Computed values

Task: estimate the GFN1-xTB (tight binding) result for Ge3C [P-4m2].
Answer: bulk modulus 96 GPa

Q: What does PBEsol give for SrI₂ [Fm3̄m]?
A: The bulk modulus is 25 GPa.

Task: estimate the PBEsol result for AlB2-type ScB₂ [P6/mmm].
Answer: bulk modulus 200 GPa
Experiment gives it a bulk modulus of 196 GPa (powder, high-pressure X-ray diffraction).

Task: estimate the PET-OMAD-S (machine-learned potential) result for sphalerite ZnTe (under 1.5 GPa).
Answer: bulk modulus 55 GPa
As measured, ZnTe (zincblende, F-43m) has a bulk modulus of 52 GPa (powder, high-pressure XRD).

Q: What does PBEsol give for rock-salt PbSe [Fm-3m]?
A: The bulk modulus is 54 GPa.
Experiment gives PbSe (Fm-3m) a bulk modulus of 50 GPa.

Q: What does PET-OMAD-S (machine-learned potential) give for Ta3TiC4 [Pm-3m]?
A: The bulk modulus is 290 GPa.

Q: What does PBEsol give for trogtalite (CoSe₂)?
A: The bulk modulus is 130 GPa.

Q: What does PBEsol give for face-centered cubic Ir?
A: The bulk modulus is 389 GPa.
When it is measured, the bulk modulus is 355 GPa.

Task: estimate the PET-OMAD-S (machine-learned potential) result for tetragonal InAgS₂.
Answer: bulk modulus 61 GPa
In experiments on InAgS2 (I-42d), the bulk modulus is 54.1 GPa (chalcopyrite).

Task: estimate the PBEsol result for B2 CsCl.
Answer: bulk modulus 19 GPa
Measurements on it find a bulk modulus of 18.2 GPa (295 K, average of room-temperature measurements in Landolt-Börnstein).

Task: estimate the PET-OMat-S (machine-learned potential) result for NiHfGe [F4̄3m].
Answer: bulk modulus 142 GPa

Q: What does PET-OMAD-S (machine-learned potential) give for GaRhLi₂ [F4̄3m]?
A: The bulk modulus is 89 GPa.

Q: What does PBEsol give for Co₆WTa [P6̄m2]?
A: The bulk modulus is 295 GPa.

Task: estimate the PBEsol result for VTa₂B₆ [R3̄m].
Answer: bulk modulus 310 GPa

Task: estimate the PBE result for rock-salt NaH (under 12 GPa).
Answer: bulk modulus 63 GPa
In the lab, NaH (Fm-3m) shows a bulk modulus of 19.4 GPa (powder, high-pressure X-ray diffraction).

Q: What does PET-OMAD-S (machine-learned potential) give for ordered Al₀.₅Ga₀.₅P [P4̄m2]?
A: The bulk modulus is 81 GPa.

Task: estimate the rev-vdW-DF2 result for inverse perovskite InSc₃C.
Answer: bulk modulus 102 GPa

Q: What does PBEsol give for wurtzite ZnS [P6₃mc]?
A: The bulk modulus is 79 GPa.
Measurements on ZnS (P63mc) find a bulk modulus of 76.4 GPa (single crystal).

Task: estimate the PBEsol result for Hf₃BPb [Pm3̄m].
Answer: bulk modulus 129 GPa

Q: What does r²SCAN give for V₂W [Fd3̄m]?
A: The bulk modulus is 248 GPa.

Task: estimate the PBE result for B1 RbCl.
Answer: bulk modulus 14 GPa
In experiments on it, the bulk modulus is 16.2 GPa.

Task: estimate the PBEsol result for SnCuSc [F4̄3m].
Answer: bulk modulus 95 GPa

Task: estimate the PET-OMAD-S (machine-learned potential) result for monoclinic ZrO₂ (under 3 GPa).
Answer: bulk modulus 162 GPa
When ZrO2 (ZrO2 type, 7-coordinated, P21/c) at ambient pressure is measured, the bulk modulus is 210 GPa.

Q: What does PBEsol give for alpha-Zr [P63/mmc]?
A: The bulk modulus is 99 GPa.
As measured, it has a bulk modulus of 89.8 GPa.